First-principles data

When Co3Ga2Ge [Cmmm, no. 65] is calculated with r2SCAN, the crystal density is 7.68 g/cm³, the cohesive energy is 4.07 eV/atom and the electronic density of states at the Fermi level N(E_F) is 0.612 per eV per atom. We ran r2SCAN+U on Li3MgCo4O8 [R-3m, no. 166] and found that its formation energy per atom is -1.79 eV/atom. When CuScMoCl7 [P-1, no. 2] is calculated with r2SCAN+rVV10, the magnetic moment per atom is 0.00 μB per atom. We ran r2SCAN on Cs3K(O2)2 [Pm, no. 6] and found that its crystal density is 4.09 g/cm³ and its cohesive energy is 2.92 eV/atom. We ran G0W0 with the Wannier-Mott model (from r2SCAN) on Al2S3 (aluminum sulfide) [R-3c, no. 167] and found that its G0W0-BSE energy of the first direct exciton is 4.04 eV. When Hf3S [I-4] is calculated with r2SCAN+rVV10, the formation energy per atom is -0.79 eV/atom. We ran G0W0@r2SCAN on NaInAl2S4 [P4/mcc, no. 124] (start: r²SCAN) and found that its smallest direct energy gap from single-shot GW with r²SCAN orbitals and eigenvalues is 1.12 eV and its r2SCAN-based G0W0 direct–fundamental gap difference is 0.00 eV. When Tl2LuYO4 [P3m1, no. 156] is calculated with r2SCAN+rVV10, the magnetic moment per atom is 0.00 μB per atom. We ran r2SCAN+D4 on POF3 (phosphoryl fluoride) [Pnma, no. 62] and found that its calculated minimum direct band gap is 6.91 eV. We ran PBE on Ag2VO2(PO4) [C2/m] and found that its volume is 13.0 Å³ per atom. As measured, it has a volume of 12.33 Å³/atom (diffraction). We ran r2SCAN on ThPb [P312, no. 149] and found that its volume is 30.8 Å³ per atom. As measured, ThPb (I41/amd) has a volume of 29.15 Å³/atom (diffraction). When FeWN2 [P63/mmc, no. 194] is calculated with r2SCAN+rVV10, the crystal density is 11.44 g/cm³, the energy relative to the most stable decomposition products is 78 meV per atom, the cohesive energy is 6.12 eV/atom and the electronic density of states at the Fermi level N(E_F) is 0.23 per eV per atom.